Simulation summary

Q: What does GGA-PBE give for monoclinic Ti₃Be₄O₈ (space group #12)?
A: The formation energy is -2.7 eV/atom.

Measurements on CsMnF4 (P4/nmm) find a volume of 16.66 Å³/atom (diffraction).
Q: What does r2SCAN+U give for CsMnF4 (space group Pbam)?
A: The volume is 17 Å³/atom.

Q: What does r2SCAN+rVV10 give for LT-dimagnesium nickel tetrahydride?
A: The formation energy is -0.3 eV/atom.

Task: estimate the PBEsol+U+V (U and V by linear response) result for monoclinic VLi₇F₉ (space group #8) (element: V).
Answer: largest moment of an atom by PBEsol+U+V 2.20 μB

Experimentally, NaBiF6 (R-3) has a volume of 16.36 Å³/atom (diffraction).
Task: estimate the r²SCAN result for NaBiF6 (space group R-3).
Answer: volume 16 Å³/atom

Q: What does r2SCAN+rVV10 give for orthorhombic Ta₃Nd₂LaO₁₂ (space group #36)?
A: The formation energy is -3.5 eV/atom.

Task: estimate the r²SCAN result for spinel Y₂CaS₄.
Answer: net magnetic moment 0.0 μB/atom

Q: What does r²SCAN give for orthorhombic CuCaO₂ (space group #63)?
A: The density is 4.52 g/cm³, the energy above competing phases is 18 meV/atom and the cohesive energy is 4.91 eV/atom.